Simulation summary

[GGA-PBEsol] zinc molybdate (ZnMoO₄) [P2/c, monoclinic], -3% biaxial strain parallel to (100): atomic volume = 10.5 Å^3/atom; vs experiment: unstrained ZnMoO4 (P-1): volume = 14.27 Å³/atom (diffraction)
[LDA] antiperovskite Co₃InN: atomic volume = 10.6 Å^3/atom
[r²SCAN] LiSrTlCl₆ [P312, trigonal]: atomic volume = 27.1 Å^3/atom
[GGA-PBEsol] Ba2P [Fm-3m]: atomic volume = 35.8 Å^3/atom
[GGA-PBEsol] Ru2CuAl [P4/mmm]: atomic volume = 12.8 Å^3/atom
[EAM (force field)] PtPd₂Cu [Cmmm, orthorhombic]: atomic volume = 13.9 Å^3/atom
[r²SCAN+D3(BJ)] Hf₂Zr₂S₃Se₅ [P3m1, trigonal], -1.5% biaxial strain parallel to (0001): atomic volume = 23.7 Å^3/atom
[GGA-PBEsol] Sr₂Ag₈ZnHg [P6̄m2, hexagonal]: atomic volume = 21.0 Å^3/atom
[GGA-PBEsol] YTiB4 [Pmmm]: atomic volume = 10.1 Å^3/atom
[GGA-PBEsol] α-tin monosulfide [Pnma, orthorhombic], +2% [001] uniaxial strain (remark: doubtful: it relaxed to a cell whose proportions differ from the given one's by over 8%): atomic volume = 23.7 Å^3/atom; vs experiment: unstrained SnS (Pnma): volume = 24.54 Å³/atom (diffraction)
[AM05] ScAg [Cmcm, orthorhombic]: atomic volume = 19.9 Å^3/atom; vs experiment: ScAg (Pm-3m): volume = 19.86 Å³/atom (diffraction)
[HSE] In₄AlGaP₄Sb₂ [P1, triclinic]: atomic volume = 26.5 Å^3/atom
[HISS] Pt₂Co₃ [R3̄m, rhombohedral]: atomic volume = 13.9 Å^3/atom
[LDA] K₂FeGeTe₄ [I4̄2m, tetragonal]: atomic volume = 29.2 Å^3/atom
[r²SCAN] Ca₄AuCu [I422, tetragonal]: atomic volume = 29.0 Å^3/atom
[vdW-DF3-opt1] LaBi₂O₄Br [P4/mmm, tetragonal]: atomic volume = 18.2 Å^3/atom
[r²SCAN+rVV10+SOC] FeC₄O₄ [Ibam, orthorhombic]: atomic volume = 13.7 Å^3/atom
[PET-MAD-S 1.6 (machine-learned potential)] MgVSn [P4/nmm, tetragonal], at p = 4 GPa: atomic volume = 18.8 Å^3/atom
[HSE] LaAgSeS [P3m1, trigonal]: atomic volume = 27.5 Å^3/atom
[HSE] MgYAu2Hg2 [P-3m1]: atomic volume = 21.5 Å^3/atom
[LDA] iridium (Ir), -0.8% biaxial strain parallel to (111): atomic volume = 13.7 Å^3/atom; vs experiment: unstrained Ir (Fm-3m): volume = 14.15 Å³/atom (diffraction)
[r²SCAN] Pb₃ZnSe₂Te₂ [Amm2, orthorhombic]: atomic volume = 31.4 Å^3/atom
[BEEF-vdW] TiTa₂Sb [P4₂/mmc, tetragonal]: atomic volume = 18.4 Å^3/atom
[r²SCAN+D3(BJ)-ATM] cesium astatide (CsAt) [Pm3̄m, cubic]: atomic volume = 51.2 Å^3/atom